DFT results

| Compound | Symmetry | Case | Method | Remark | Result | measured |
|---|---|---|---|---|---|---|
| tetragonal LaRhGe3 | I4mm, tetragonal | -1.2% biaxial strain in the (110) plane | r2SCAN meta-GGA | - | DOS near E_F (about ±0.2 eV) 0.321 states/eV per atom; strain-induced change in total energy 3.352 meV atom⁻¹; average of the two in-plane principal stresses (tension taken as positive) -2.260 GPa | - |
| B2 YMg | Pm-3m, cubic | - | GGA-PBEsol | - | DOS near E_F (about ±0.2 eV) 1.238 states/eV per atom; mean Fermi speed 2.926 10⁵ m/s | - |
| cubic TiSb | Fm-3m, cubic | - | GGA-PBEsol | - | DOS near E_F (about ±0.2 eV) 1.014 states/eV per atom; mean Fermi speed 3.586 10⁵ m/s; relative energy E_rel (reference: P63/mmc structure) 161.2 meV atom⁻¹ | - |
| TiAl3-type VPt3 | - | - | r2SCAN+rVV10 | not the ground state | DOS near E_F (about ±0.2 eV) 0.769 states/eV per atom; mean Fermi speed 3.742 10⁵ m/s; spin polarization near E_F 45.56 %; largest single-site spin moment (m_max) 1.330 μ_B | VPt3 (phase not stated): ordered moment = 1 μB (for V, 1.7 K, atomically ordered) |
| tetragonal SrPbRu2O6 | I-42m, tetragonal | +2% biaxial strain in the (110) plane, other dimensions held | GGA-PBEsol | - | DOS near E_F (about ±0.2 eV) 0.529 states/eV per atom; spin polarization near E_F -25.86 %; largest single-site spin moment (m_max) 0.895 μ_B; strain-induced change in total energy 11.88 meV atom⁻¹; average of the two in-plane principal stresses (tension taken as positive) 7.846 GPa | - |
| Pt2GeSi | Pmn21 | - | revPBE | - | DOS near E_F (about ±0.2 eV) 0.232 states/eV per atom | - |
| cubic Sr2FeCuO6 | Fm-3m, cubic | +2.4% uniaxial strain along [111] | revPBE | - | DOS near E_F (about ±0.2 eV) 0.437 states/eV per atom; spin polarization near E_F -38.72 %; largest single-site spin moment (m_max) 2.443 μ_B | - |
| TiN | - | on the lattice of ZrN | GGA-PBEsol | - | DOS near E_F (about ±0.2 eV) 0.583 states/eV per atom; mean Fermi speed 5.509 10⁵ m/s; isotropic shear modulus μ (Hill approximation) 83.05 GPa; E_VRH 187.1 GPa; C11 142.9 GPa; C12 53.81 GPa | unstrained TiN (cubic, Fm-3m): shear modulus = 192 GPa, Young's modulus = 370 GPa |
| Co4HfTaSi4 | Cmmm | on the lattice of Co4HfZrSi4 | GGA-PBE | - | DOS near E_F (about ±0.2 eV) 0.563 states/eV per atom | - |
| cubic SrNbO3 | - | - | AM05 | doubtful | DOS near E_F (about ±0.2 eV) 0.237 states/eV per atom | - |
| LuTe | P63/mmc | - | PBE+D3(BJ) | - | DOS near E_F (about ±0.2 eV) 0.789 states/eV per atom; mean Fermi speed 4.045 10⁵ m/s; E − E_rocksalt -47.94 meV atom⁻¹ | - |
| L10 FePt | - | at 10 GPa | r2SCAN meta-GGA | - | DOS near E_F (about ±0.2 eV) 0.564 states/eV per atom; mean Fermi speed 5.840 10⁵ m/s; spin polarization near E_F -49.79 %; largest single-site spin moment (m_max) 3.161 μ_B | FePt (P4/mmm): ordered moment = 2.8 μB (for Fe, by neutron diffraction, on a bulk sample) |
| trigonal PtNiTe2 | P-3m1, trigonal | +1.5% uniaxial strain along [1-100] | GGA-PBE | - | DOS near E_F (about ±0.2 eV) 0.646 states/eV per atom; strain-induced change in total energy 0.663 meV atom⁻¹; σ (uniaxial, tension positive) 0.803 GPa | - |
| cubic MnCrGe2 | Fm-3m, cubic | - | r2SCAN+rVV10 | - | DOS near E_F (about ±0.2 eV) 0.278 states/eV per atom; mean Fermi speed 5.579 10⁵ m/s; spin polarization near E_F -34.59 %; largest single-site spin moment (m_max) 3.071 μ_B | - |
| orthorhombic Ta2WCN2 | Amm2, orthorhombic | +2.4% biaxial strain in the (100) plane | RPBE | - | DOS near E_F (about ±0.2 eV) 0.061 states/eV per atom | - |
| TaSiCSn | Pmm2 | at 5 GPa | DFT-LDA | - | DOS near E_F (about ±0.2 eV) 0.540 states/eV per atom | - |
| WVS4 | - | sheet, +0.8% biaxial strain in its plane | r2SCAN meta-GGA | - | DOS near E_F (about ±0.2 eV) 0.426 states/eV per atom; strain-induced change in total energy 1.964 meV atom⁻¹; avg. in-plane σ_2D (tension > 0) 1.274 N/m | - |
| tetragonal Ca2TiTaO6 | I4/m, tetragonal | - | GGA-PBEsol | - | DOS near E_F (about ±0.2 eV) 0.242 states/eV per atom | - |
| B2 NiAl | Pm-3m, cubic | at 3 GPa | r2SCAN meta-GGA | - | DOS near E_F (about ±0.2 eV) 0.400 states/eV per atom; mean Fermi speed 7.163 10⁵ m/s | - |
| ordered ZrTa0.5Nb0.5S2Se2 | - | two-dimensional structure, +1.5% biaxial strain in its plane | r2SCAN meta-GGA | doubtful | DOS near E_F (about ±0.2 eV) 0.521 states/eV per atom | - |
| tetragonal MoAs | I41md, tetragonal | on the lattice of NbAs | revPBE | - | DOS near E_F (about ±0.2 eV) 0.747 states/eV per atom; mean Fermi speed 3.358 10⁵ m/s | - |
| AuCuSn8 | C222 | +1% uniaxial strain along [100] | GGA-PBE | doubtful | DOS near E_F (about ±0.2 eV) 0.451 states/eV per atom | - |
| orthorhombic ordered Hf0.5Ti0.5WSi2 | Pmm2, orthorhombic | at 10 GPa | DFT-LDA | - | DOS near E_F (about ±0.2 eV) 0.387 states/eV per atom | - |
| monoclinic NiAsSe3 | C2/m, monoclinic | +4.5% shear strain between [100] and [010] | DFT-LDA | - | DOS near E_F (about ±0.2 eV) 0.603 states/eV per atom | - |